crystal; space group; case; theory; calculated band gap E_g [eV]; measured
ordered Mg0.25Zn0.75O; Cmmm, No. 65; -3.6% strain along the [100] axis, no transverse cell relaxation; DFT-HSE06; 3.34; Mg0.25Zn0.75O (alloy, wurtzite, P63mc): band gap 3.8 eV (film, 300 K, optical absorption)
Ca1 Mg2 Sb2; P-3m1, No. 164; (0001) biaxial strain, ε = +3%; HSE06@PBE; 0.99; -
YAgSe2; P3m1; on the lattice of YAgS2; CAM-B3LYP; 5.01; -
Au1 C4 Cs3 N4; R3c, No. 161; -; DFT-HSE06; 5.48; -
C; Fd-3m, No. 227; -; DFT-r2SCAN; 4.33; band gap 5.5 eV (diamond, bulk)
Cu3 In2 Ni1; P-3m1, No. 164; (10-10) biaxial strain, ε = -1.2%; DFT-HSE06; 0.00; -
In1 Mg1 N1 O1; Pmc21, No. 26; -; DFT-HSE06; 1.76; -
C1 Ta1 Zr1; P3m1, No. 156; same cell size and shape as HfZrC; DFT-PBEsol; 0.00; -
Mg2 N4 Si1 Sn1; I-42m, No. 121; -3% uniaxial deformation along [100]; DFT-HSE06; 2.73; -
Mg2 S4 Zr1; C2/m, No. 12; -; DFT (LDA); 1.12; -
Cd2 N4 P1 Tl1; Pmn21, No. 31; -; SOGGA11-X; 2.65; -
As1 Ga5 P1 Sb3; R3m, No. 160; -; r²SCAN0+SOC; 0.67; -
ordered AlAs0.2Sb0.8; I-4, No. 82; 1 GPa; DFT-HSE06; 1.79; -
Br1 Ca4 Cl1 P2; P2/m, No. 10; same cell size and shape as Sr4P2ClBr; DFT-HSE06; 2.46; -
Mo1 Sn1 W6; Pm-3, No. 200; same cell size and shape as Nb6MoSn; DFT-HSE06; 0.00; -
tetragonal SrC2; I4/mmm, No. 139; (100) biaxial strain, ε = +0.5%; PBE0; 3.62; -
Br1 Cl2 F4 I1 K4; Amm2, No. 38; (001) biaxial strain, ε = -4.5%; DFT-HSE06; 3.20; -
Cd1 H6 Ir1 Na1; F-43m, No. 216; -; r²SCAN+SOC; 3.91; -
Rh2 Ta1; Cmcm, No. 63; (010) biaxial strain, ε = -3.6%; HISS; 0.00; -
O4 Pd1 S1; C2/c, No. 15; -; MGGAC; 1.91; -
Co1 Cr2; Fd-3m, No. 227; ε_biax = -1.5% in the (111) plane, all other strains zero; DFT-HSE06; 0.00; -
Co2 Ru1 Si2; I4/mmm, No. 139; ε_biax = +2% in the (001) plane, all other strains zero; DFT-HSE06; 0.00; -
NbWO4; Cmmm; -; DFT-HSE06; 0.00; -
S3 Se3 Sn2 Ti1; R3, No. 146; -; DFT-HSE06; 0.74; -
Si1 Zn1; P21/m, No. 11; -; r²SCAN-L; 0.00; -
Ba2 O6 Ti1 Zr1; C2/m, No. 12; same cell size and shape as Sr2ZrTiO6; DFT-PBEsol; 2.47; unstrained Ba2 O6 Ti1 Zr1 (alloy, Pm-3m): band gap 3.3 eV (diffuse reflectance)
Mg1 O2 V1; C2/m, No. 12; -; DFT-HSE06; 2.85; -
B5 N2 P2 Sb1; R3m, No. 160; -; optB88-vdW; 0.00; -
Ag3 La1 Lu1 Sc1; I4/mmm, No. 139; -; DFT-r2SCAN; 0.00; -
N1 Se1 Ta1; R-3m, No. 166; same cell size and shape as TaNS; r²SCAN+D3(BJ); 0.18; -
GaAl2As2Sb; I-4m2; -; DFT-r2SCAN; 1.33; -
B3 SrTe; -; -; evGW@r²SCAN; 4.87; SrTe (Fm-3m): smallest direct gap 3.6 eV (optical spectroscopy)